| crystal | space group | case | functional | remark | result | expt. |
|---|---|---|---|---|---|---|
| WMoSe$_3$Te | Pmn2$_1$ | free-standing 2D crystal, 1-layer | PBE+D3(BJ) | doubtful | electron affinity 3.92 eV | - |
| RuIr | C2/m | (100) surface plane, t$_{film}$ = 4.4 Å | revPBE | doubtful: it includes the strain energy of another functional's geometry | surface energy 2.24 J/m2 | - |
| Hf$_2$SnS$_6$ | C2/m | free-standing 2D crystal, 1-layer | PW91 | - | electron affinity 5.58 eV | - |
| SrMgSe$_2$ | R-3m | point defect Mg$_{i}$ (q = 0), biaxially strained by -1.5% in the (0001) plane ({111} in cubic notation), cell of 28 atoms, elemental reference states | PBE | doubtful: it includes the strain energy of another functional's geometry | defect formation energy 4.10 eV | - |
| TlBi | F-43m | (110) surface, 5.0 Å film | SevenNet-l3i5 (machine-learned potential) | - | surface energy 0.19 J/m2 | - |
| SnSi2 | P-3m1 | - | PBE | - | volume 25.2 Å³/atom | - |
| VSi$_2$ | Fddd | (001) surface plane, t$_{film}$ = 6.2 Å | LDA | - | work function 4.43 eV | VSi2 (P6222): work function = 3.2 eV (298 K) |
| delafossite AgRhO$_2$ | - | point defect Mn$_{Ag}$, dopant: Mn, 25% | r2SCAN | doubtful: the moment doesn't fit the electron count, so bands are partly filled on this k-mesh | calculated widest gap near the Fermi level 0.417 eV; calculated gap between filled and empty levels 0.000 eV | AgRhO2 (R-3m): optical gap = 1.7 eV (the onset of absorption, at an unstated temperature, by diffuse reflectance, on a powder in KBr) |
| AlBSb2 | R3m | - | r2SCAN | - | density of states within about 0.4 eV of the Fermi level 0.045 states/eV per atom | - |
| rutile CrO$_2$ | P4$_2$/mnm | (100) surface plane, t$_{film}$ = 11.0 Å | MACE-MPA-0 (machine-learned potential) | - | surface energy 0.86 J/m2 | - |
| SiH | P-3m1 | free-standing 2D crystal, 2 monolayers | PBEsol+D3 | - | electron affinity 3.00 eV | - |
| B$_4$AlSb$_2$As$_3$ | Imm2 | - | PET-OMAD-S (machine-learned potential) | - | energy of formation 0.19 eV/atom | - |
| TiNbO$_4$ | I-4m2 | (100) surface plane, t$_{film}$ = 3.9 Å | revPBE | doubtful: it includes the strain energy of another functional's geometry | surface energy 0.41 J/m2 | - |
| Ba2AgSb | Fm-3m | (110) surface, 8.9 Å film | PBE | - | mean distance to the nearest neighbour 3.553 Å; distance between the film's outermost nuclei 5.782 Å; shortest distance between two atoms 3.534 Å | - |
| CeNiAs | P6$_3$/mmc | (11-20) surface plane, t$_{film}$ = 6.1 Å | SevenNet-0 (machine-learned potential) | - | surface energy 1.18 J/m2 | - |
| beta-CuBr | P6$_3$mc | - | PBE | - | lattice constant a 4.039 Å; lattice constant c 6.645 Å; density 5.074 g/cm³; mean distance to the nearest neighbour 2.476 Å; mean distance from Br to its 4 nearest neighbours 2.480 Å | a = 4.06, c = 6.66 Å (hexagonal, high-temperature phase above 384 C); CuBr (sphalerite, F-43m): density = 5.26 g/cm³ (shock-synthesized, metastable contracted cell) |
| In2TeSe | R3m | sheet, 2 layers | r²SCAN+D3(BJ) | - | mean electron mass 0.17 m_e | - |
| Ta$_5$NbN$_6$ | P-62m | (10-10) surface plane, t$_{film}$ = 13.5 Å | PBEsol | - | surface energy 3.54 J/m2 | - |
| TiCo | Pm-3m | - | PBE | - | density of states within about 0.2 eV of the Fermi level 1.012 states/eV per atom; mean Fermi velocity 3.300 10⁵ m/s; largest spin moment on one atom 0.746 μB | - |
| CuAu-type LiBi | - | (110) surface plane, t$_{film}$ = 14.2 Å | r2SCAN | doubtful | surface energy 0.41 J/m2 | - |
| Ag2As2S3TeSe2 | Cm | - | PBEsol | - | mean distance from Te to its 2 nearest neighbours 2.730 Å; mean distance from Se to its 2 nearest neighbours 2.464 Å | - |
| MoCr$_2$Si$_6$ | C222 | point defect Ta$_{Mo}$, 1 out of 4 | PBE | - | lattice constant a 4.537 Å; lattice constant b 7.798 Å; lattice constant c 6.442 Å; mean distance from the doped site to its 10 nearest neighbours 2.604 Å; change in volume per atom 0.895 % | - |
| Ag2Zn | I4/mmm | In substituting for Zn, 1 in 9 | PBE | - | substitution energy 0.23 eV | - |
| Rb$_2$GeSe$_3$ | C2/m | point defect I$_{Se}$ (site 1 of 3), dopant: I, 16.7% | r2SCAN | - | largest spin moment on one atom 0.211 μB | - |
| GeSi3O8 | C2/m | F substituting for O (site 1 of 3), 12.5% F | PBEsol | - | calculated widest gap near the Fermi level 1.763 eV; calculated gap between filled and empty levels 0.000 eV | - |
| zinc-blende GaN | F-43m | - | PBE | - | mean electronic relative permittivity 6.163 | electronic permittivity = 5.3 (zincblende, 300 K) |
| AgAu$_4$CuSn$_6$ | R3 | - | LAK | - | density of states within about 0.4 eV of the Fermi level 0.340 states/eV per atom | - |
| MgAl2 | P-3m1 | neutral Mg vacancy, 27-atom cell, Al-rich | MACE-MPA-0 (machine-learned potential) | - | defect formation energy 0.71 eV | - |
| Sb2SeTe2 | R3m | - | PET-OMat-S (machine-learned potential) | doubtful: it includes the strain energy of another functional's geometry | energy of formation -0.13 eV/atom | - |
| Pb3Se2Te | C2/c | (010) surface, 19.8 Å film | AM05 | - | calculated smallest direct gap 0.446 eV | - |
| Ga$_2$AlNAs$_2$ | I-4m2 | - | PET-MAD-S 1.6 (machine-learned potential) | - | energy of formation -0.29 eV/atom | - |
| Ga$_2$Al$_5$PAs$_6$ | Cm | - | GFN1-xTB (tight binding) | - | volume 22.2 Å³/atom | - |